Calculated properties

AlIn₃SbN₃ [Pmm2, orthorhombic] | DFT-r2SCAN | lowest optical phonon frequency at Γ (imaginary shown as negative) 73.20 cm^-1
AgNaSe [F4̄3m, cubic] | DFT-PBEsol | lowest optical phonon frequency at Γ (imaginary shown as negative) 88.06 cm^-1
xenon [P6₃/mmc, hexagonal], P = 4.5 GPa | DFT (LDA) | lowest optical phonon frequency at Γ (imaginary shown as negative) 47.11 cm^-1
SiSSe [C2/m, monoclinic], P = 2 GPa | PET-OMat-S+D3(BJ) (machine-learned potential) | lowest optical phonon frequency at Γ (imaginary shown as negative) 78.93 cm^-1
SnHf₂GeO₈ [Cmm2, orthorhombic] | DFT-PBEsol | lowest optical phonon frequency at Γ (imaginary shown as negative) 83.18 cm^-1 | one-third of the trace of the high-frequency dielectric tensor 4.743 | average lattice thermal conductivity at 300 K 11.16 W/m·K | average lattice thermal conductivity of the isotopically pure crystal at 300 K 11.26 W/m·K | static refractive index n(0) averaged over directions 2.178
B₃N₂P [Imm2, orthorhombic] | BLYP | lowest optical phonon frequency at Γ (imaginary shown as negative) 384.9 cm^-1
Ga₂InP₂As [I4̄m2, tetragonal], P = 0.5 GPa | PET-MAD-S 1.6 (machine-learned potential) | lowest optical phonon frequency at Γ (imaginary shown as negative) 73.41 cm^-1 | average lattice thermal conductivity at 300 K 31.50 W/m·K | lattice thermal conductivity perpendicular to the c axis at 300 K 34.34 W/m·K | average lattice thermal conductivity of the isotopically pure crystal at 300 K 32.12 W/m·K
Ti₂CuAs₃ [P4̄m2, tetragonal], same cell size and shape as CuHf₂As₃ | PET-OMat-S (machine-learned potential) | lowest optical phonon frequency at Γ (imaginary shown as negative) 62.77 cm^-1
Sc₄S [R3̄m, rhombohedral], P = 1 GPa | DFT-r2SCAN | lowest optical phonon frequency at Γ (imaginary shown as negative) 83.59 cm^-1
ZnCd₃S₂Te₂ [P3m1, trigonal], P = 6 GPa | DFT-r2SCAN | lowest optical phonon frequency at Γ (imaginary shown as negative) 10.92 cm^-1
FeEu₂H₆ [Fm3̄m, cubic], -1% equibiaxial strain in (001) | N12 | lowest optical phonon frequency at Γ (imaginary shown as negative) 111.4 cm^-1
La₂BaSe₃ [P3̄m1, trigonal] | DFT-PBEsol | lowest optical phonon frequency at Γ (imaginary shown as negative) 75.79 cm^-1 | phonon-limited in-plane resistivity ρ_ab at 300 K 28.41 micro-ohm cm | phonon contribution to the c-axis resistivity at 300 K 40.06 micro-ohm cm | dimensionless electron–phonon coupling λ_el-ph 0.275 | electronic mean free path ℓ at 300 K 8.420 nm
Sc2InAlN4 [R3m] | DFT-PBEsol | lowest optical phonon frequency at Γ (imaginary shown as negative) 111.9 cm^-1 | one-third of the trace of the high-frequency dielectric tensor 9.007 | static refractive index n(0) averaged over directions 3.001
WTa₄ [R3̄m, rhombohedral], uniaxially strained by -4.5% along [112̄0] | rev-vdW-DF2 | lowest optical phonon frequency at Γ (imaginary shown as negative) 126.2 cm^-1
Pt6AuMn [Fm-3m] | DFT-PBEsol (remark: not the ground state) | lowest optical phonon frequency at Γ (imaginary shown as negative) 81.32 cm^-1
TaNO [C2/m, monoclinic], -1.2% equibiaxial strain in (100) | DFT-r2SCAN | lowest optical phonon frequency at Γ (imaginary shown as negative) 74.54 cm^-1 | one-third of the trace of the high-frequency dielectric tensor 6.696 | static refractive index n(0) averaged over directions 2.588
Rb₃CsCl₈ [Cm, monoclinic] | DFT-PBEsol | lowest optical phonon frequency at Γ (imaginary shown as negative) 21.91 cm^-1 | one-third of the trace of the high-frequency dielectric tensor 3.188 | static refractive index n(0) averaged over directions 1.786
lithium iodide [P3̄m1, trigonal] | PET-OMat-S+D3(BJ) (machine-learned potential) | lowest optical phonon frequency at Γ (imaginary shown as negative) 47.11 cm^-1
RhZrHf₂ [P4/mmm, tetragonal], uniaxially strained by +1.6% along [110] | SG4 | lowest optical phonon frequency at Γ (imaginary shown as negative) 78.54 cm^-1
Cd7S5Se2 [R3m] | Stillinger-Weber (force field) | lowest optical phonon frequency at Γ (imaginary shown as negative) 35.68 cm^-1
AgCaSb [F4̄3m, cubic] | PET-OMat-S (machine-learned potential) | lowest optical phonon frequency at Γ (imaginary shown as negative) 112.3 cm^-1
Hf₄SrBa₃O₁₂ [Amm2, orthorhombic], +1.2% equibiaxial strain in (001) | DFT-PBEsol | lowest optical phonon frequency at Γ (imaginary shown as negative) -40.39 cm^-1 | one-third of the trace of the high-frequency dielectric tensor 4.689 | static refractive index n(0) averaged over directions 2.165
orthorhombic black elemental phosphorus, +4.5% [100]/[001] shear strain | optPBE-vdW | lowest optical phonon frequency at Γ (imaginary shown as negative) 131.9 cm^-1
perovskite KMgF3 [Pm-3m], +2.25% shear strain between [001] and [110] | DFT-r2SCAN | lowest optical phonon frequency at Γ (imaginary shown as negative) 156.7 cm^-1 | average lattice thermal conductivity at 300 K 7.699 W/m·K | average lattice thermal conductivity of the isotopically pure crystal at 300 K 7.770 W/m·K; vs observed: unstrained KMgF3 (Pm-3m): thermal conductivity = 10 W/(m K) (295 K)